Computed values

With HSE06@PBE, we obtain for Ta2O5 (tantalum oxide) (Pbam) (+2% uniaxial strain along [100], other dimensions held) a calculated VBM–CBM gap of 4.87 eV. As measured, unstrained Ta2O5 (phase not stated) has a band gap of 4.2 eV (300 K).
Calculations on Ruddlesden–Popper Ru2Sr3O7 (I4/mmm) (-1% biaxial strain in the (110) plane) with r²SCAN yield a calculated VBM–CBM gap of 0.00 eV.
With GGA-PBEsol, we obtain for intermetallic TiAuAl (P63/mmc) a calculated VBM–CBM gap of 0.00 eV.
With PET-OMAD-S (machine-learned potential), we obtain for MgPbSn2Te4 (magnesium lead tin telluride) (Imma) (Imma order with 62% unlike pairs) a Voigt–Reuss–Hill shear modulus of 22.77 GPa, an aggregate Young's modulus Y (VRH) of 58.01 GPa, a maximum zone-centre vibrational frequency of the computational cell of 167.7 cm-1, a relative energy E_rel (reference: P2/m ordering) of 1.898 meV atom⁻¹, a Hill-averaged Poisson ratio of 0.274 and a longitudinal sound speed in the polycrystalline material of 3.313 km/s.
Calculations on moganite (SiO2) (C2/c) (+4.5% shear strain between [010] and [001]) with non-SCC DFTB (tight binding) yield a strain-induced change in total energy of 0.040 meV atom⁻¹ and a shear stress of 0.037 GPa.
With rev-vdW-DF2, we obtain for Nb2TaMoSe8 (niobium tantalum molybdenum selenide) (Pmm2) a ΔE_f of -0.80 eV/atom.
With vdW-DF2, we obtain for FeCo4Pt6Cu (Pmm2) (remark: doubtful: it includes the strain energy of another functional's geometry) a ΔE_f of 0.05 eV/atom.
With SevenNet-l3i5 (machine-learned potential), we obtain for BaSr2Ti3O9 (barium strontium titanium oxide) (P-3m1) (+2.4% biaxial strain in the (0001) plane) a volume per atom of 13.0 Å³ per atom.
Calculations on intermetallic Mn2CoPd (P4/mmm) with PET-OMat-S (machine-learned potential) yield a lowest Γ-point phonon frequency excluding acoustic modes (imaginary reported as negative) of 118.5 cm-1.
With AM05, we obtain for AlB2-type HfB2 (P6/mmm) a calculated VBM–CBM gap of 0.00 eV. Experimentally, it has a band gap of 0 eV (a metal, no gap).
With r²SCAN, we obtain for Y2La4Ge3Se3 (Cm) a crystallographic density D_x of 5.775 g/cm3, a mean nearest-neighbour distance of 2.992 Å, an a of 7.469 Å, a b of 12.94 Å, a length of lattice vector c of 7.497 Å and a β (conventional cell) of 109.4 degrees.
With r²SCAN, we obtain for Ir5Pt3 (I-4m2) a ΔE_f of 0.10 eV/atom.
With PET-OMat-S (machine-learned potential), we obtain for Cr2N (chromium nitride) (Pbcn) a volume per atom of 9.6 Å³ per atom. As measured, Cr2N (P-31m) has a volume of 9.97 Å³/atom (diffraction).
With BLYP, we obtain for K2CoTe2 (potassium cobalt telluride) (Ibam) (spins alternating (010) planes) a net magnetization of 0.00 μB per atom.
With GW (G0W0 from r2SCAN), we obtain for C18H12 (C2/c) a calculated direct gap E_g,dir of 4.242 eV. Experimentally, it has an optical gap of 3.3 eV (20 K, transmission EELS).
Calculations on Zn2GeVAs4 (I-42m) with MACE-MPA-0 (machine-learned potential) (remark: not the ground state; without LO-TO splitting) yield a maximum zone-center phonon frequency (no LO-TO splitting) of 275 cm-1.
With rVV10, we obtain for C10H10Cl4N2Pt (C2/m) a volume per atom of 11.6 Å³ per atom. Experimentally, C10H10Cl4N2Pt (C2/m) has a volume of 11.74 Å³/atom (173 K, diffraction).
Calculations on MgInN (magnesium indium nitride) (P4/nmm) with LDA yield a ΔE_f of -0.57 eV/atom.
With PET-OMat-S (machine-learned potential), we obtain for Fe2CoNi3 (P2/m) a lowest Γ-point phonon frequency excluding acoustic modes (imaginary reported as negative) of 116.7 cm-1.
With GGA-PBEsol, we obtain for ordered In4BiAs0.5P1.5 (Pm) a volume per atom of 24.5 Å³ per atom.
With HSE, we obtain for CuPdSrAsSb (P4/nmm) a calculated VBM–CBM gap of 0.00 eV.
Calculations on ZnCd5S3Se3 (P3m1) (-0.75% biaxial strain in the (10-10) plane) with AM05 yield a conduction-band effective mass of 0.10 m0.
With r²SCAN, we obtain for KPbTa2O6 (potassium lead tantalum oxide) (Fm-3m) a mean density of states in a window of roughly ±0.2 eV centred on E_F of 0.242 states/eV per atom, a Voigt–Reuss–Hill shear modulus of 94.47 GPa, an aggregate Young's modulus Y (VRH) of 246.3 GPa, a stiffness matrix element C11 of 414.2 GPa, a stiffness matrix element C12 of 106.1 GPa and a stiffness matrix element C44 of 67.35 GPa.
With SevenNet-0 (machine-learned potential), we obtain for Cs2Eu2AsSb (P4mm) (remark: doubtful: it relaxed to a cell whose proportions differ from the given one's by over 8%) a volume per atom of 43.0 Å³ per atom.